1. HfSSe, 2D sheet, in-plane ε_xx = ε_yy = +1.5%: PET-MAD-S 1.6 (machine-learned potential) (remark: without LO-TO splitting) ω_max(Γ) 295 cm^-1
2. PbNi2O3 in Cmmm: WC density of electronic states g(E) within roughly 0.2 eV on either side of the Fermi level 0.651 states/eV per atom, DOS spin polarization near E_F -34.22 %, max. atomic spin moment m_s 0.270 μB
3. C2SiZr in #156: WC CBM effective mass 3.26 m_0
4. O3VY in #221: PET-OMat-S (machine-learned potential) (remark: not the ground state) average volume per atom 11.8 A^3/atom; vs observed: O3VY (Pnma): volume = 11.14 Å³/atom (diffraction)
5. CuIn2O6Sn in #187: PBEsol magnetization M 0.10 μB per atom
6. tin nitride (Sn3N4) in #159: PBE+D3 (remark: doubtful) orientationally averaged effective hole mass (harmonic average) 1.511 m_0
7. orthorhombic magnesium silicon nitride in #33, uniaxial [100] strain of +1%: PBE largest Mg–ligand distance in the first coordination shell 2.138 Å, average transverse strain -0.253 %
8. zinc blende cadmium sulphide, sheared by +3% between the [001] and [110] axes: PW91 theoretical E_g 0.95 eV; vs observed: unstrained CdS (zincblende, F-43m): band gap = 2.4 eV (300 K, direct)
9. Ti2TaHfSi4 in Pmmm, -1% biaxial strain in the (001) plane: PBEsol average volume per atom 15.0 A^3/atom
10. LuRe6Sn6 in #191: PBEsol ΔE_f 0.21 eV/atom
11. NbO2 in I41/amd: PBE+D3(BJ)-ATM density of electronic states g(E) within roughly 0.2 eV on either side of the Fermi level 0.250 states/eV per atom
12. Al3B5C in #38, biaxially strained by +3% in the (001) plane, cell otherwise fixed: LDA theoretical E_g 0.00 eV
13. Mg2O6TiZr in #123: rigid-ion Morse (force field) (remark: without LO-TO splitting) ω_max(Γ) 1055 cm^-1
14. Nb5S8, 2D sheet: PBE work function Φ 5.95 eV
15. Ti4CN3 in Cmmm, +0.5% biaxial strain in the (100) plane: SevenNet-l3i5 (machine-learned potential) E(ε) − E(0) 0.809 meV/atom, direction-averaged in-plane stress σ_ip (positive for tension) 2.645 GPa
16. CGe2Si2Ta in #156: PBE average volume per atom 17.0 A^3/atom